DFT results

At the r2SCAN+rVV10 level, NiRhAs6 (C2/m) shows a volume of 18 Å^3/atom.

At the r2SCAN+rVV10 level, La5RhSb2 (Pnma) shows a volume of 31 Å^3/atom.

According to r²SCAN, RbDy2Ag3Te5 (Cmcm) has a volume of 31 Å^3/atom. In the lab, it shows a volume of 30.39 Å³/atom (293 K, diffraction).

According to r²SCAN, YTa2N4 (Cmcm) has a volume of 12 Å^3/atom.

According to r²SCAN, HfCoIn (Cmcm) has a volume of 18 Å^3/atom.

At the GGA-PBEsol level, C15 CaPt2 (Fd-3m) shows a volume of 18 Å^3/atom.

According to HSE06, Bi4Ti3O12 (BIT) (Cc) has a volume of 13 Å^3/atom. Experiment gives Bi4Ti3O12 (Fmmm) a volume of 12.97 Å³/atom (diffraction).

At the r2SCAN+rVV10 level, ZrBe2 (P6/mmm) shows a volume of 14 Å^3/atom.

According to r²SCAN, Ta2B (P-3m1) (no spin) has a volume of 14 Å^3/atom. When Ta2B (I4/mcm) is measured, the volume is 13.56 Å³/atom (diffraction).

According to HSE06, double perovskite Ba2MnMoO6 (Fm-3m) has a volume of 14 Å^3/atom. When Ba2MnMoO6 (Fm-3m) is measured, the volume is 13.69 Å³/atom (diffraction).

According to r²SCAN, CaNi3Zn2 (P6/mmm) has a volume of 15 Å^3/atom.

At the r2SCAN+rVV10 level, BaBr4 (P-1) shows a volume of 33 Å^3/atom.